Simulation summary

[PET-OMAD-S (machine-learned potential)] cristobalite-type GeO₂ (space group P4₁2₁2, no. 92): volume = 14.8 Å³ per atom; vs measured: GeO2 (P42/mnm): volume 9.22 Å³/atom (diffraction)
[PBEsol] orthorhombic InGaAlAs₃ (space group Pmm2, no. 25): formation energy = -0.30 eV per atom
[GFN1-xTB (tight binding)] cubic BiTe (space group Fm-3m, no. 225): energy relative to the P-3m1 structure = 172.6 meV/atom
[r²SCAN] LiAg2Sn (space group P4/mmm): density of states within about 0.4 eV of the Fermi level = 0.303 states/eV per atom, energy relative to the Fm-3m order = 45.33 meV/atom